DFT results

DFT-PBE predicts that La₂WO₆ (I4̄2m, no. 121) (-1% biaxial strain in the (001) plane) has a V/N of 16.7 Å^3/atom. As measured, unstrained La2WO6 (Pmn21) has a volume of 15.04 Å³/atom (298 K, diffraction).

DFT (LDA) predicts that CdSnSe2 (P4/nmm) has a V/N of 25.1 Å^3/atom.

DFT-PBE predicts that Sr2ZrO4 (Pbam) (+0.5% biaxial strain in the (010) plane) has an orientationally averaged effective hole mass (harmonic average) of 1.401 m0, an E(ε) − E(0) of 0.359 meV/atom and an average in-plane stress (tensile positive) of 0.896 GPa.

DFT-PBEsol predicts that CaZrPd₄Bi₂ (R3̄m, no. 166) (at 2 GPa) has a V/N of 19.3 Å^3/atom.